Calculated properties

rhombohedral MnB₂VO₆ (R3̄, #148), +3.38% shear strain between [11-20] and [1-100] by vdW-DF-C09 -> DOS near EF (about ±0.2 eV) 0.426 states/eV per atom, spin polarization around the Fermi energy 100 %, largest local spin magnetic moment μ_spin 4.058 μB, E_strain 3.187 meV/atom, shear stress τ 3.457 GPa
CuSe (Cmcm), -1.6% biaxial strain in the (001) plane by PBEsol -> mean atomic volume 19 Å³ per atom [expt.: unstrained CuSe (P63/mmc): volume 19.31 Å³/atom (diffraction)]
rhombohedral MgZnSn₂O₆ (R3, #146) by r²SCAN -> calculated minimum direct band gap 2.778 eV
orthorhombic WMo₃S₆Te₂ (Imm2, #44), +1.5% biaxial strain in the (010) plane by rev-vdW-DF2 -> E_strain 6.007 meV/atom, average in-plane normal stress (+ tensile, − compressive) 3.281 GPa